[DFT-LDA] CaCeCuO4 (Aem2): ΔEf = -2.74 eV atom⁻¹
[RPBE] CsAlSeTe (Fmmm) (remark: doubtful: it includes the strain energy of another functional's geometry): ΔEf = -0.91 eV atom⁻¹
[PET-OMat-S (machine-learned potential)] CaTi2S4 (Fd-3m): ΔEf = -1.43 eV atom⁻¹
[r²SCAN] KBiTi2O6 (I-42m) (remark: doubtful): ΔEf = -2.60 eV atom⁻¹
[GGA-PBEsol] CuScF4 (R-3m): ΔEf = -2.78 eV atom⁻¹
[r²SCAN] Rb2SnI6 (Fm-3m): ΔEf = -1.17 eV atom⁻¹
[GGA-PBEsol] Tl5Ga3 (C2/m): ΔEf = 0.11 eV atom⁻¹
[GGA-PBEsol] YSc2InN4 (I4/mmm): ΔEf = -1.37 eV atom⁻¹
[MACE-MPA-0 (machine-learned potential)] In2GaAl2Sb5 (Imm2): ΔEf = -0.14 eV atom⁻¹
[optB86b-vdW] W4Se5Te3 (P3m1) (remark: doubtful: it includes the strain energy of another functional's geometry): ΔEf = -0.33 eV atom⁻¹
[SevenNet-0 (machine-learned potential)] VNiGeSi (Pm): ΔEf = -0.34 eV atom⁻¹
[DFT-LDA] HfZrGe2O8 (Pmm2) (remark: doubtful: it includes the strain energy of another functional's geometry): ΔEf = -2.75 eV atom⁻¹
[DFT-LDA] vacancy-ordered double perovskite rubidium hexachlorotitanate (Fm-3m): ΔEf = -2.05 eV atom⁻¹ [experiment: formation enthalpy = -1778 kJ/mol (powder, 298.15 K, National Bureau of Standards evaluation of solution calorimetry and decomposition pressures)]
[GGA-PBEsol] Mn2PI (R-3m) (remark: not the ground state): ΔEf = -0.16 eV atom⁻¹
[vdW-DF2] Hf2TiN2O (I4/mmm) (remark: doubtful: it includes the strain energy of another functional's geometry): ΔEf = -1.98 eV atom⁻¹
[PET-OMat-S (machine-learned potential)] CuPt-ordered In2PAs (R3m): ΔEf = -0.22 eV atom⁻¹
[r²SCAN] zirconium silicate (P2_1) (remark: doubtful: it includes the strain energy of another functional's geometry): ΔEf = -3.26 eV atom⁻¹ [experiment: ZrSiO4 (tetragonal, I41/amd): formation enthalpy = -1990 kJ/mol, or -3.437 eV/atom]
[PET-MAD-S 1.6 (machine-learned potential)] CuGaSSe (Pmm2): ΔEf = -0.64 eV atom⁻¹
[MACE-MPA-0 (machine-learned potential)] Rh2Bi (Fm-3m): ΔEf = 0.11 eV atom⁻¹
[GGA-PBEsol] NiCu7In4 (P-3m1): ΔEf = 0.02 eV atom⁻¹
[revPBE] Fe3PdPt3Ni5 (Pmmm) (remark: doubtful: it includes the strain energy of another functional's geometry): ΔEf = -0.10 eV atom⁻¹
[GGA-PBE] DyMn6In6 (Immm): ΔEf = 0.06 eV atom⁻¹
[r²SCAN] Ba3NiP2O (P4/mmm) (remark: doubtful: it includes the strain energy of another functional's geometry): ΔEf = -1.26 eV atom⁻¹
[r²SCAN] Nb3AsP2 (Cm), Cm order with 42% unlike pairs: ΔEf = -0.99 eV atom⁻¹
[rev-vdW-DF2] InB3N4 (P-6m2): ΔEf = 0.75 eV atom⁻¹
[GGA-PBEsol] Cd2SnS2Se (Imm2): ΔEf = -0.48 eV atom⁻¹
[DFT-LDA] PbSiP2 (P3m1): ΔEf = 0.10 eV atom⁻¹
[GGA-PBEsol] ScVHg (I4mm) (remark: not the ground state): ΔEf = 0.06 eV atom⁻¹
[WC] Mo3ReS8 (P-6m2) (remark: doubtful: it includes the strain energy of another functional's geometry): ΔEf = -0.89 eV atom⁻¹
[r2SCAN+D4] Sb4S3Te3 (C2/m) (remark: doubtful: it includes the strain energy of another functional's geometry): ΔEf = -0.16 eV atom⁻¹
[GGA-PBEsol] Mg2Sn2S3Se (Pm): ΔEf = -0.88 eV atom⁻¹
[GGA-PBE] ZnAl (Fd-3m) (remark: doubtful: it includes the strain energy of another functional's geometry): ΔEf = 0.14 eV atom⁻¹